formula, symmetry, system, theory, remark, result, expt.
Cd2 Mn1 Te4 Zn1, #8, +2% uniaxial deformation along [100], SevenNet-0+D3(BJ) (machine-learned potential), -, "strain energy 1.377 meV per atom; uniaxial stress (+ tensile, − compressive) 0.715 GPa", -
ordered Ga₀.₂₅Al₀.₇₅N, #156, "under biaxial strain of -1.5% in the (0001) plane, other dimensions fixed", GLLB-SC, -, calculated E_g 5.46 eV, "Ga0.25Al0.75N (alloy, wurtzite, P63mc): band gap = 5.25 eV (film, 300 K, deep-UV photoluminescence)"
MgZnO2, P3m1, -2.25% biaxial strain in the (0001) plane, PBEsol+D3(BJ), -, atomic volume 11.4 Å^3/atom, -
magnesium metasilicate (MgSiO₃), #155, -, MACE-MPA-0 (machine-learned potential), -, G_VRH 117.1 GPa; VRH Young's modulus 295.2 GPa; C11 355.7 GPa; C12 151.5 GPa; C13 101.7 GPa; C33 426.0 GPa, "MgSiO3 (bridgmanite, Pnma): shear modulus = 184.2 GPa; MgSiO3 (phase not stated): Young's modulus = 90 GPa (ceramic)"
lithium aluminate (LiAlO₂), #65, -, HSE06@PBE, -, calculated E_g 5.74 eV, -
Mo2 N3 V1, #164, under 1.5 GPa pressure, PBEsol, -, atomic volume 9.3 Å^3/atom, -
BaSrDyNbO6, F-43m, -, PBE, -, D(E) averaged from about 0.2 eV below to about 0.2 eV above E_F 0.755 states/eV per atom; spin polarisation of the electronic states near the Fermi level -100 %; largest on-site spin moment 4.824 Bohr magnetons, -
tantalum phosphide (TaP), #109, -, PBE, -, C44 115.0 GPa; Hill-averaged Poisson ratio 0.255; longitudinal wave speed c_L in a polycrystal 5.732 km s⁻¹; transverse wave speed c_T in a polycrystalline solid 3.285 km s⁻¹; Debye temperature Θ_D from the average sound velocity 432.6 K, -
cubic lead zirconate, #221, starting symmetry: Pmmm, PBE+rVV10L, -, calculated E_g 2.40 eV, -
CuAu-ordered GaP₀.₅As₀.₅, -, -, rSCAN, -, calculated E_g 1.30 eV, "GaP0.5As0.5 (alloy, F-43m): band gap = 2.0 eV (300 K)"
As6 Ge5 Mn3, #82, -, PBE, -, largest on-site spin moment 3.170 Bohr magnetons, -
Pb5S2Se3, R-3m, -, PET-OMat-S (machine-learned potential), -, wavenumber of the lowest-lying optical phonon at the Brillouin zone centre (negative if imaginary) 22.77 cm⁻¹, -
Nb1 O6 Sn1 Sr2, #123, -, MACE-MPA-0 (machine-learned potential), -, C44 59.08 GPa, -
nickel oxide (NiO), #166, -, PET-OMat-S (machine-learned potential), -, G_VRH 89.84 GPa; VRH Young's modulus 230.6 GPa; C11 292.4 GPa; C12 114.4 GPa; C13 126.0 GPa; C33 281.5 GPa, "shear modulus = 90.5 GPa (trigonal, single crystal, 296 K, Hill average from single-crystal constants, ultrasonic pulse), Young's modulus = 231.9 GPa (single crystal, 298 K, Voigt-Reuss-Hill average of measured pseudocubic elastic constants)"
Fe2 Y1, #194, nonmagnetic calculation, WC, -, D(E) averaged from about 0.4 eV below to about 0.4 eV above E_F 1.700 states/eV per atom, -
ordered Zn₀.₅Cd₀.₅Te, #115, -, PET-MAD-S 1.6 (machine-learned potential), -, wavenumber of the lowest-lying optical phonon at the Brillouin zone centre (negative if imaginary) 48.23 cm⁻¹, -
CdZnSSe, P-6m2, -, r²SCAN, -, calculated E_g 0.54 eV, "Cd0.5Zn0.5S0.5Se0.5 (wurtzite, P63mc): band gap = 2.45 eV (film, 300 K, optical transmission)"
ordered Co₂Hf₀.₅Zr₀.₅Si₂, #65, -, PET-OMat-S (machine-learned potential), -, wavenumber of the lowest-lying optical phonon at the Brillouin zone centre (negative if imaginary) 97.80 cm⁻¹, -
Ir1 Mg1 O6 Pb2, #225, -, PBE, -, "ρ 9.425 g/cm^3; average nearest-neighbor distance ⟨d_NN⟩ 2.129 angstrom; cell length a 8.002 angstrom; ⟨d_NN⟩ (Pb site, 12-fold coordination) 2.830 angstrom", -
sodium ferrite (NaFeO₂), #12, -1% biaxial strain parallel to (001), CHGNet 0.3.0+D3(BJ) (machine-learned potential), doubtful, strain energy 1.462 meV per atom; average in-plane stress (tensile positive) -2.175 GPa, -
Cu2 Mg1 Sn1 Te4, #82, -, PET-MAD-S 1.6 (machine-learned potential), -, bulk modulus B 45 GPa, -
Br2 Cu1 Li1, -, "atomically thin sheet, ε_yy = +1%, other strain components zero, y in-plane and ⊥ shortest lattice vector", LDA, doubtful: the reference from which the result counts may be unsound, ionization potential (IP) 5.68 eV, -
strontium hafnate (SrHfO₃), #38, -, PET-OMAD-S (machine-learned potential), -, ΔE relative to P4mm -0.19 meV per atom, -
ordered InTe₀.₂₅Se₀.₃₇₅S₀.₃₇₅, #156, -0.8% uniaxial deformation along [11̄00], PBE+D3(BJ), -, cell length a 4.030 angstrom; lattice constant c 33.47 angstrom; ρ 5.289 g/cm^3; average nearest-neighbor distance ⟨d_NN⟩ 2.659 angstrom; distance from selenium to the closest atom in its first coordination shell 2.659 angstrom; longest Se–X distance (X = first-shell neighbor) 2.667 angstrom, -
Bi1 Pb1, #187, -, LDA, -, atomic volume 29.3 Å^3/atom, -
arsenic triselenide (As₂Se₃), #12, -, r²SCAN+D3(BJ), -, calculated lowest direct band-gap energy E_dir 0.794 eV, "As2Se3 (phase not stated): smallest direct gap = 2.0 eV (single crystal, 300 K, optical absorption)"
ordered PdNiSi₀.₅Ge₁.₅, #6, +1.2% biaxial strain parallel to (001), PBE, -, cell length a 5.713 angstrom; length of lattice vector b 3.512 angstrom; lattice constant c 5.970 angstrom; ρ 7.987 g/cm^3; average nearest-neighbor distance ⟨d_NN⟩ 2.400 angstrom; distance from germanium to the closest atom in its first coordination shell 2.362 angstrom, -
CSi9, I-4, +4.5% shear strain between [100] and [001], HSE03, -, calculated E_g 0.80 eV, -
2H-WSSe, #186, -, LDA, -, atomic volume 18.2 Å^3/atom, -
Ge1 Si1 W1, #107, -, LAK, -, atomic volume 14.4 Å^3/atom, -
Mo3 Nb1, #223, -, MACE-MPA-0 (machine-learned potential), -, ΔE_f 0.16 eV/atom, -
Mo1 S4 Sn1, #10, -, rev-vdW-DF2, -, calculated E_g 0.00 eV, -